DFT results

In6Ga2As5Sb3 (space group Pm, no. 6)
functional: r²SCAN
a-axis lattice constant: 8.734 Å
b-axis length: 4.363 Å
c-axis length: 12.35 Å

LaRhC2 (space group P4_1, no. 76), Ni_Rh, 1 of 8 replaced
functional: r²SCAN
a-axis lattice constant: 3.968 Å
c-axis length: 15.23 Å
avg. dopant–NN distance (4 neighbors): 1.989 Å
ΔV_atom/V_atom: -1.209 %

Ga5AlSb6 (space group Pmm2, no. 25)
functional: r²SCAN
a-axis lattice constant: 4.346 Å
b-axis length: 13.03 Å
c-axis length: 6.128 Å

Ni8Al (space group I4/mmm, no. 139)
functional: PBEsol
a-axis lattice constant: 7.388 Å
c-axis length: 3.491 Å
density: 8.653 g/cm3
⟨d_NN⟩: 2.444 Å
closest atom–atom distance: 2.439 Å

Co2AgCu2 (space group R3m)
functional: r²SCAN
a-axis lattice constant: 2.589 Å
c-axis length: 32.64 Å

HfNiSi2 (space group P4/nmm), Zn substituting for Ni, 1 in 8
functional: r²SCAN
a-axis lattice constant: 3.665 Å
c-axis length: 8.844 Å
avg. dopant–NN distance (12 neighbors): 2.645 Å
ΔV_atom/V_atom: 0.588 %

haradaite (SrVSi2O7), S_O (site 4 of 4), 1 of 28 replaced
functional: r²SCAN
a-axis lattice constant: 5.374 Å
b-axis length: 14.93 Å
c-axis length: 7.073 Å
⟨d_NN⟩ at the dopant site: 2.069 Å
ΔV_atom/V_atom: 4.067 %

KAuTe2 (space group P4/mbm), As substituting for Te, 1 in 16
functional: HSE06
a-axis lattice constant: 8.284 Å
c-axis length: 3.990 Å
avg. dopant–NN distance (2 neighbors): 2.493 Å
ΔV_atom/V_atom: -0.873 %

monoclinic tungsten diphosphide
functional: r²SCAN
a-axis lattice constant: 8.483 Å
b-axis length: 3.190 Å
c-axis length: 7.474 Å
density: 9.252 g/cm3
⟨d_NN⟩: 2.386 Å
conventional unit-cell parameter β: 119.3 degrees
experiment: a = 8.49, b = 3.162, c = 7.456 Å (alpha, monoclinic OsGe2-type, single crystal, single-crystal X-ray diffraction, on the paper's own axes), density 9.3 g/cm³ (α)

In3Ga4AlN8 (space group R3m, no. 160), Pb_In (site 2 of 3), 1 of 9 replaced
functional: r²SCAN
a-axis lattice constant: 3.298 Å
c-axis length: 65.71 Å
avg. dopant–NN distance (4 neighbors): 2.212 Å
ΔV_atom/V_atom: 0.922 %

MgCd3Te4 (space group Amm2, no. 38), Bi_Cd (site 1 of 2), x_Bi = 16.7%
functional: r²SCAN
a-axis lattice constant: 4.581 Å
b-axis length: 9.433 Å
c-axis length: 13.30 Å
avg. dopant–NN distance (4 neighbors): 3.098 Å
ΔV_atom/V_atom: 3.021 %

1T-platinum disulfide, In_Pt, 1 of 9 replaced
functional: r²SCAN+rVV10
a-axis lattice constant: 3.581 Å
c-axis length: 5.034 Å
avg. dopant–NN distance (6 neighbors): 2.582 Å
ΔV_atom/V_atom: -0.070 %